## TaMo5 [C2/m]
SOGGA results
volume: 15.6 Å3/atom

## monoclinic Y$_2$Cr$_2$CSi$_2$ [C2/m]
DFT-PBEsol results
volume: 15.5 Å3/atom

## Pb2Sn2SeSTe2 [Pmm2]
SG4 results
volume: 28.9 Å3/atom

## orthorhombic molybdenum boron carbide [Cmcm]
MACE-MPA-0 (machine-learned potential) results
volume: 10.4 Å3/atom

## L12 Fe$_3$Pd [Pm$\bar{3}$m]
MACE-MPA-0 (machine-learned potential) results
volume: 13.0 Å3/atom
experiment: volume 13.91 Å³/atom (diffraction)

## SrSc2In3 [P4/mmm]
DFT-r2SCAN results
volume: 25.6 Å3/atom

## triclinic Zn$_2$Cd$_4$S$_5$Se [P1]
DFT-HSE06 results
volume: 24.0 Å3/atom

## Na2CdBr4 [Cmmm]
DFT-PBEsol results
volume: 29.0 Å3/atom

## tetragonal Lu$_2$Sc$_2$Cu$_4$O$_4$Se$_3$S [I4mm]
SevenNet-0 (machine-learned potential) results
volume: 15.0 Å3/atom

## tetragonal Ta-Rh-Ni compound TaRhNi$_2$ [P4/mmm]
DFT-r2SCAN results
volume: 12.9 Å3/atom

## rhombohedral sodium samarium telluride NaSmTe$_2$ [R$\bar{3}$m]
DFT-r2SCAN results
remark: doubtful: the cell isn't fully relaxed
volume: 33.4 Å3/atom

## Nb2CoSi2 [Immm]
PET-OMat-S (machine-learned potential) results
volume: 14.3 Å3/atom

## trigonal Ti-Nb-Ru compound TiNb$_2$Ru$_3$ [P$\bar{3}$m1]
SevenNet-l3i5 (machine-learned potential) results
volume: 15.7 Å3/atom

## orthorhombic Ta-Pt compound Ta$_5$Pt [Cmmm]
DFT-PBEsol results
volume: 17.1 Å3/atom

## hexagonal La$_3$CSb [P6$_3$/mmc]
PET-MAD-S 1.6 (machine-learned potential) results
volume: 27.7 Å3/atom

## rhombohedral lutetium indium sulfide Lu$_3$InS$_6$ [R$\bar{3}$]
MACE-MPA-0 (machine-learned potential) results
volume: 24.0 Å3/atom